LDA gives Nb3TiRh2 (P4mm) a density of states N(E) averaged over approximately E_F ± 0.2 eV of 0.944 states/eV per atom.
LDA predicts that VTe2 (P-3m1) (+3.6% shear strain between [1-100] and [0001]) has a density of states N(E) averaged over approximately E_F ± 0.2 eV of 0.844 states/eV per atom, a mean carrier speed at the Fermi energy of 3.043 10⁵ m/s, a largest local magnetic moment (spin contribution) of 0.000 μ_B and a spin polarisation near the Fermi level of 34.91 %.
mBEEF predicts that MoW3N4 (Amm2) has a density of states N(E) averaged over approximately E_F ± 0.2 eV of 0.491 states/eV per atom.
r2SCAN gives MgYIr2Ga2 (P-3m1) a density of states N(E) averaged over approximately E_F ± 0.2 eV of 0.245 states/eV per atom, an intraband plasma frequency ω_p (isotropic average) of 3.782 eV, an intraband plasma frequency ω_p (E ∥ ab) of 4.415 eV, a Drude plasma energy ħω_p along the c axis of 1.982 eV, a mean ρ_0 × λ over crystal directions of 24.67 10⁻¹⁶ Ω m² and a ρλ perpendicular to the c-axis of 18.68 10⁻¹⁶ Ω m².
PBEsol gives tetragonal La2TiNbGe2 (P-4m2) (-1% biaxial strain in the (001) plane) a density of states N(E) averaged over approximately E_F ± 0.2 eV of 1.026 states/eV per atom, a strain energy per atom of 1.545 meV/atom and an average in-plane stress (tensile positive) of -1.339 GPa.
MS0 gives orthorhombic Ir2PdZn3 (Cmmm) a density of states N(E) averaged over approximately E_F ± 0.2 eV of 0.460 states/eV per atom.
r2SCAN+D3(BJ)-ATM predicts that orthorhombic Ca2MgPd2 (Immm) has a density of states N(E) averaged over approximately E_F ± 0.2 eV of 0.398 states/eV per atom.
optB86b-vdW predicts that rhombohedral Ba2PtAl2 (R-3m) has a density of states N(E) averaged over approximately E_F ± 0.2 eV of 1.016 states/eV per atom.
PBEsol predicts that orthorhombic Mo3Ru (Immm) (on the lattice of Nb3Ru) has a density of states N(E) averaged over approximately E_F ± 0.2 eV of 1.045 states/eV per atom, a mean carrier speed at the Fermi energy of 3.753 10⁵ m/s, an intraband plasma frequency ω_p (isotropic average) of 5.580 eV and a mean ρ_0 × λ over crystal directions of 7.632 10⁻¹⁶ Ω m².
PBEsol predicts that tetragonal BaNi2As2 (I4/mmm) (on the lattice of BaRu2As2) has a density of states N(E) averaged over approximately E_F ± 0.2 eV of 0.761 states/eV per atom, an intraband plasma frequency ω_p (isotropic average) of 4.479 eV, an intraband plasma frequency ω_p (E ∥ ab) of 5.106 eV, a Drude plasma energy ħω_p along the c axis of 2.834 eV, a mean ρ_0 × λ over crystal directions of 11.63 10⁻¹⁶ Ω m² and a ρλ perpendicular to the c-axis of 9.013 10⁻¹⁶ Ω m². Experiment gives BaNi2As2 (I4/mmm) a plasma energy of 4.33 eV (roughly, in the basal plane, from the sum rule up to 7,500 cm⁻¹, at 300 K, by optical reflectance, on a single crystal). Experiment gives unstrained BaNi2As2 (I4/mmm) a plasma energy of 4.33 eV (single crystal, in the basal plane, 300 K, reflectance) and a plasma energy of 4.67 eV (single crystal, in the basal plane, 300 K, reflectance).
LDA (VWN) predicts that tetragonal Ni5SbTe2 (I4/mmm) (at 2 GPa) has a density of states N(E) averaged over approximately E_F ± 0.2 eV of 0.705 states/eV per atom.
PBEsol predicts that tetragonal ZrZnGa2 (P4/mmm) (at 1.5 GPa) has a density of states N(E) averaged over approximately E_F ± 0.2 eV of 0.235 states/eV per atom and a mean carrier speed at the Fermi energy of 9.272 10⁵ m/s.